DFT results

With r2SCAN+D3(BJ), we obtain for ordered Hf0.25Zr0.75S0.25Te1.75 (#156) (at 3 GPa) a unit-cell parameter a of 3.859 Å, a lattice parameter c of 25.38 Å, a density of 6.989 g/cc, a ⟨dNN⟩ of 2.812 Å, a minimum distance from S to its nearest neighbors of 2.558 Å and a maximum first-shell S–neighbour separation r_max of 2.558 Å.
Calculations on ordered Rb0.5K2.5As (#156) with DFT (PBEsol) yield a unit-cell parameter a of 5.780 Å, a lattice parameter c of 10.34 Å, a density of 2.392 g/cc and a ⟨dNN⟩ of 3.375 Å.
With DFT (PBEsol), we obtain for CoRuCu10 (#8) (Imm2 ordering) a unit-cell parameter a of 4.956 Å, a b lattice parameter of 8.384 Å, a lattice parameter c of 6.746 Å, a density of 9.585 g/cc and a ⟨dNN⟩ of 2.478 Å.
Calculations on HfSnSe2Te2 (#6) ((001) in-plane biaxial strain of -2%) with r2SCAN+D3(BJ) yield a unit-cell parameter a of 6.849 Å, a b lattice parameter of 3.752 Å, a lattice parameter c of 13.41 Å, a density of 6.848 g/cc, a ⟨dNN⟩ of 2.742 Å and a minimum distance from Se to its nearest neighbors of 2.581 Å.
Calculations on FeCoNi2 (#139) ((001) in-plane biaxial strain of -1.2%) with r2SCAN meta-GGA yield a unit-cell parameter a of 3.439 Å, a lattice parameter c of 7.247 Å, a density of 8.994 g/cc, a ⟨dNN⟩ of 2.432 Å, a minimum distance from Ni to its nearest neighbors of 2.432 Å and a maximum first-shell Ni–neighbour separation r_max of 2.498 Å.
With r2SCAN meta-GGA, we obtain for Cr4CP3 (#5) (at 12 GPa) a unit-cell parameter a of 7.983 Å, a b lattice parameter of 7.648 Å, a lattice parameter c of 5.766 Å, a density of 6.324 g/cc, a ⟨dNN⟩ of 2.115 Å and a minimum distance from Cr to its nearest neighbors of 2.013 Å.
With r2SCAN meta-GGA, we obtain for Cu3In2Bi (#38) (at 10 GPa) a unit-cell parameter a of 4.088 Å, a b lattice parameter of 4.098 Å, a lattice parameter c of 12.44 Å, a density of 10.03 g/cc, a ⟨dNN⟩ of 2.607 Å and a minimum distance from Bi to its nearest neighbors of 2.784 Å.
With HSE06+D3, we obtain for C6F8O4 (#2) (ε_[100] = -3%, uniaxial) a unit-cell parameter a of 4.341 Å, a b lattice parameter of 5.515 Å, a lattice parameter c of 9.856 Å, a density of 2.170 g/cc, a ⟨dNN⟩ of 1.301 Å and a minimum distance from O to its nearest neighbors of 1.195 Å.
With r2SCAN meta-GGA, we obtain for MnZrO3 (#161) ((0001) in-plane biaxial strain of -0.75%) a unit-cell parameter a of 5.352 Å, a lattice parameter c of 14.58 Å, a density of 5.350 g/cc, a ⟨dNN⟩ of 2.056 Å, a minimum distance from Mn to its nearest neighbors of 2.092 Å and a maximum first-shell Mn–neighbour separation r_max of 2.315 Å.
Calculations on MgTiF6 (R-3) with DFT (PBEsol) yield a unit-cell parameter a of 5.442 Å, a lattice parameter c of 13.35 Å, a density of 2.709 g/cc and a ⟨dNN⟩ of 1.881 Å.
Calculations on ordered W0.25Mo0.75N (#12) (ε_[001] = +2%, uniaxial) with r2SCAN meta-GGA yield a unit-cell parameter a of 12.39 Å, a b lattice parameter of 2.840 Å, a lattice parameter c of 5.049 Å, a density of 10.78 g/cc, a ⟨dNN⟩ of 2.164 Å and a minimum distance from N to its nearest neighbors of 2.150 Å.
Calculations on Mn2CoPdNi2 (#123) (at 4 GPa) with r2SCAN meta-GGA yield a unit-cell parameter a of 2.721 Å, a lattice parameter c of 10.06 Å, a density of 8.755 g/cc, a ⟨dNN⟩ of 2.513 Å and an average nearest-neighbor distance at the 12-coordinate Co site of 2.537 Å.
With r2SCAN meta-GGA, we obtain for ordered Ti0.5Zr0.5N (#12) (ε_[010] = +1.6%, uniaxial) a unit-cell parameter a of 13.66 Å, a b lattice parameter of 3.175 Å, a lattice parameter c of 6.217 Å, a density of 6.343 g/cc, a ⟨dNN⟩ of 2.177 Å and a minimum distance from Zr to its nearest neighbors of 2.215 Å.
Calculations on Be2SnPbAs4 (#82) (at 4 GPa) with HSE06 hybrid DFT yield a unit-cell parameter a of 5.536 Å, a lattice parameter c of 11.15 Å, a density of 6.257 g/cc, a ⟨dNN⟩ of 2.319 Å, a minimum distance from Be to its nearest neighbors of 2.218 Å and a maximum first-shell Be–neighbour separation r_max of 2.229 Å.
With r2SCAN+rVV10, we obtain for NiAlCl6 (#12) ((100) in-plane biaxial strain of +4.5%) a unit-cell parameter a of 11.49 Å, a b lattice parameter of 10.74 Å, a lattice parameter c of 6.040 Å, a density of 2.730 g/cc, a ⟨dNN⟩ of 2.284 Å and a minimum distance from Ni to its nearest neighbors of 2.238 Å.
Calculations on YNi2Ga (#194) with r2SCAN meta-GGA yield a unit-cell parameter a of 4.109 Å, a lattice parameter c of 8.902 Å, a density of 7.041 g/cc, a ⟨dNN⟩ of 2.509 Å, a minimum distance from Ga to its nearest neighbors of 2.429 Å and a maximum first-shell Ga–neighbour separation r_max of 2.429 Å.
Calculations on Sn3PbO8 (#6) ((001) in-plane biaxial strain of -2%) with r2SCAN meta-GGA yield a unit-cell parameter a of 5.334 Å, a b lattice parameter of 3.308 Å, a lattice parameter c of 8.314 Å, a density of 7.828 g/cc, a ⟨dNN⟩ of 2.100 Å and a minimum distance from Sn to its nearest neighbors of 2.057 Å.
Calculations on ZrTaSn2S8 (#10) with r2SCAN+D3(BJ) yield a unit-cell parameter a of 8.678 Å, a b lattice parameter of 3.583 Å, a lattice parameter c of 8.728 Å, a density of 4.709 g/cc, a ⟨dNN⟩ of 2.513 Å and a conventional-cell β of 95.46 °.
Calculations on Ba2Sc2O5 (#123) (at 3 GPa) with HSE06 hybrid DFT yield a unit-cell parameter a of 4.113 Å, a lattice parameter c of 8.132 Å, a density of 5.367 g/cc, a ⟨dNN⟩ of 2.203 Å, a minimum distance from O to its nearest neighbors of 1.956 Å and a maximum first-shell O–neighbour separation r_max of 2.082 Å.
Calculations on LiMnSb (P4/nmm) with DFT (PBEsol) (remark: not the ground state) yield a unit-cell parameter a of 4.371 Å, a lattice parameter c of 6.536 Å, a density of 4.884 g/cc and a ⟨dNN⟩ of 2.709 Å.
Calculations on Sc3In2Al2N7 (#160) with HSE06 hybrid DFT yield a unit-cell parameter a of 3.125 Å, a lattice parameter c of 53.41 Å, a density of 5.697 g/cc and a ⟨dNN⟩ of 2.187 Å.
Calculations on Ga4TeSe3 (Cm) with r2SCAN+D3(BJ) yield a unit-cell parameter a of 13.27 Å, a b lattice parameter of 7.667 Å, a lattice parameter c of 9.265 Å, a density of 5.106 g/cc, a ⟨dNN⟩ of 2.466 Å and a conventional-cell β of 117.4 °.
With r2SCAN meta-GGA, we obtain for LaLuO3 (#156) ((11-20) in-plane biaxial strain of -1.6%) a unit-cell parameter a of 3.739 Å, a lattice parameter c of 5.853 Å, a density of 8.342 g/cc, a ⟨dNN⟩ of 2.278 Å, a minimum distance from Lu to its nearest neighbors of 2.149 Å and a maximum first-shell Lu–neighbour separation r_max of 2.211 Å.
Calculations on C4H12I4N2 (#2) (at 8 GPa) with r2SCAN meta-GGA yield a unit-cell parameter a of 5.970 Å, a b lattice parameter of 6.810 Å, a lattice parameter c of 7.558 Å, a density of 4.068 g/cc, a ⟨dNN⟩ of 1.348 Å and a minimum distance from H to its nearest neighbors of 1.031 Å. Experiment gives C4H12I4N2 (P-1) a = 6.515, b = 7.495, c = 8.13 Å (single crystal, 295 K, single-crystal X-ray diffraction, on the paper's own axes).